{"compound": "Ru5Co3Ni2", "space_group": "No. 65", "method": "DFT (PBE)", "theoretical band gap [eV]": 0.00}
{"compound": "yttrium nickel borocarbide", "space_group": "No. 139", "system": "-1.5% (110) biaxial strain", "method": "MACE-MPA-0 (machine-learned potential)", "energy relative to the unstrained cell [meV/atom]": 5.910, "mean in-plane stress, positive in tension [GPa]": -5.965}
{"compound": "TaNbN2", "space_group": "No. 8", "system": "uniaxial [001] strain of -1.2%", "method": "DFT (PBEsol)", "density of states within about 0.4 eV of the Fermi level [states/eV per atom]": 0.133, "energy relative to the unstrained cell [meV/atom]": 2.243, "uniaxial stress, positive in tension [GPa]": -5.237}
{"compound": "Sc5C3N", "space_group": "No. 186", "method": "HSEsol", "theoretical band gap [eV]": 0.41}
{"compound": "CaLuScTe2Se2", "space_group": "No. 10", "method": "PET-OMat-S (machine-learned potential)", "formation energy [eV per atom]": -1.60}
{"compound": "Janus SnSSe", "space_group": "No. 156", "system": "-1.2% (0001) biaxial strain", "method": "HSE06@PBE", "theoretical band gap [eV]": 1.39, "experimental value": "SnSSe (alloy, P-3m1): band gap 1.59 eV (nanostructure, diffuse reflectance)"}
{"compound": "barium monogermanide", "space_group": "No. 63", "system": "uniaxial [100] strain of +1%", "method": "DFT (PBE)", "density of states within about 0.2 eV of the Fermi level [states/eV per atom]": 0.329, "mean Fermi velocity [10⁵ m/s]": 3.559, "energy relative to the unstrained cell [meV/atom]": 0.474, "uniaxial stress, positive in tension [GPa]": 0.504}
{"compound": "AgCu5I6", "space_group": "No. 6", "method": "PBE+D3+SOC", "mean electron effective mass [electron masses]": 0.16}
{"compound": "Sr2Cl2BrI", "space_group": "R3m", "method": "HSE06@PBE", "theoretical smallest direct gap [eV]": 5.189}
{"compound": "Y2ScBN4", "space_group": "No. 8", "method": "MACE-MPA-0 (machine-learned potential)", "formation energy [eV per atom]": -1.31}
{"compound": "Mo4SSe7", "space_group": "Cm", "method": "PBE+D3(BJ)", "hole mass (harmonic mean over directions) [m_e]": 0.908}
{"compound": "WTe2", "system": "sheet, +1% biaxial strain in its plane", "method": "DFT (PBE)", "electron affinity [eV]": 3.25}
{"compound": "MgHgSeTe", "space_group": "No. 160", "method": "DFT (PBE)", "remark": "without LO-TO splitting", "highest zone-center phonon frequency [cm⁻¹]": 231}
{"compound": "WMo", "space_group": "Pmm2", "system": "+2.4% uniaxial strain along [010]", "method": "PET-OMAD-S (machine-learned potential)", "energy relative to the unstrained cell [meV/atom]": 7.482, "uniaxial stress, positive in tension [GPa]": 6.437}
{"compound": "PtAgRu3", "space_group": "No. 160", "method": "PET-OMAD-S (machine-learned potential)", "bulk modulus [GPa]": 240}
{"compound": "Ti4Ge3C", "space_group": "No. 6", "method": "PET-OMAD-S (machine-learned potential)", "volume [Å³ per atom]": 16.5}